Simulation summary

According to r2SCAN+D3(BJ), rocksaline MgMoN2 has a volume of 9.5 Å³/atom. When it is measured, the volume is 9.68 Å³/atom (298 K, diffraction).
At the r2SCAN level, V8Ir [I4/mmm, No. 139] (remark: without LO-TO splitting) shows a top optical phonon of 345 cm-1.
At the PET-OMat-S (machine-learned potential) level, CaNi4O8 [R-3m, No. 166] shows a volume of 12.1 Å³/atom.
At the HISS+SOC level, InSiTe3 [P-31m, No. 162] shows a calculated smallest direct gap of 1.321 eV.
According to r2SCAN, MgGa2 [R32, No. 155] has an energy of formation of -0.02 eV/atom. In experiments on MgGa2 (phase not stated), the formation enthalpy is -27.72 kJ/mol (derived from measured fusion and liquid mixing enthalpies, fusion and mixing calorimetry).
At the r2SCAN level, SrCaCu2Ga2 [P-3m1, No. 164] shows a density of 4.949 g/cm³, a mean distance to the nearest neighbour of 2.737 Å, a lattice constant a of 4.318 Å, a lattice constant c of 8.193 Å and a mean distance from the Cu site to its 3 nearest neighbours of 2.493 Å.
At the r2SCAN level, Mg2SnSiN4 [I-42m, No. 121] (under uniaxial strain of -3% in the [100] direction) shows a lowest optical phonon at the zone centre (negative if imaginary) of 206.3 cm⁻¹, a mean electronic relative permittivity of 4.922 and a long-wavelength refractive index (mean over directions) of 2.219.
According to r2SCAN, GaB2P3 [P3m1, No. 156] (at p = 8 GPa) has a lowest optical phonon at the zone centre (negative if imaginary) of 108.6 cm⁻¹.
At the r2SCAN level, ZnIr2Se4 [Fd-3m] shows a hole mass (harmonic mean over directions) of 1.154 m_e.
At the PBEsol level, Li2Tl2STe3 [C2, No. 5] (under biaxial strain of +1% in the (001) plane) (remark: without LO-TO splitting) shows a top optical phonon of 383 cm-1.
At the r2SCAN+rVV10 level, RhCu2Al [P4mm, No. 99] shows a density of states within about 0.2 eV of the Fermi level of 0.366 states/eV per atom, a mean Fermi velocity of 5.145 10⁵ m/s, a Drude plasma energy (mean over directions) of 5.133 eV, a Drude plasma energy (in the basal plane) of 5.641 eV, a Drude plasma energy (along c) of 3.927 eV and a resistivity times mean free path, ρλ (mean over directions) of 13.08 10⁻¹⁶ Ω m².
According to HSE06, Cs2AgI [R3m, No. 160] has a volume of 60.0 Å³/atom.